Simulation summary

WC predicts that F6MnZn (space group P312) has a magnetization M of 0.4 μB/atom. As measured, F6MnZn (phase not stated) has a saturation moment per atom of 0.359 μB (4.2 K). LDA (VWN) predicts that Co4RuSi5 (space group Cmmm) has a magnetization M of 0.1 μB/atom. r²SCAN predicts that Co3Mn (space group P6_3/mmc) has a magnetization M of 2.2 μB/atom. Measurements on Co0.75Mn0.25 (alloy, Fm-3m) find a saturation moment per atom of 0.5 μB (magnetisation). r²SCAN gives Co7Pd2 (space group P-31m) a magnetization M of 1.5 μB/atom. HSE06 predicts that W2MoCrN4 (space group P-62m) (remark: doubtful) has a magnetization M of 0.3 μB/atom. TASK predicts that Cl6Re (space group P-31m) (+2% (0001) biaxial strain) has a magnetization M of 0.1 μB/atom. r²SCAN predicts that FeCr2S4 (space group Fd-3m) (+1% uniaxial strain along [001], other dimensions held) has a magnetization M of 0.3 μB/atom. In experiments on unstrained FeCr2S4 (normal spinel, Fd-3m), the saturation moment per atom is 0.2686 μB (single crystal, 4.2 K, SQUID magnetometry). PBEsol gives Fe3Se4 (space group C2/m) (uniaxial strain ∥ [100]: -1%) a magnetization M of 0.4 μB/atom. In the lab, unstrained Fe3Se4 (ordered NiAs type, C2/m) shows a saturation moment per atom of 0.0986 μB.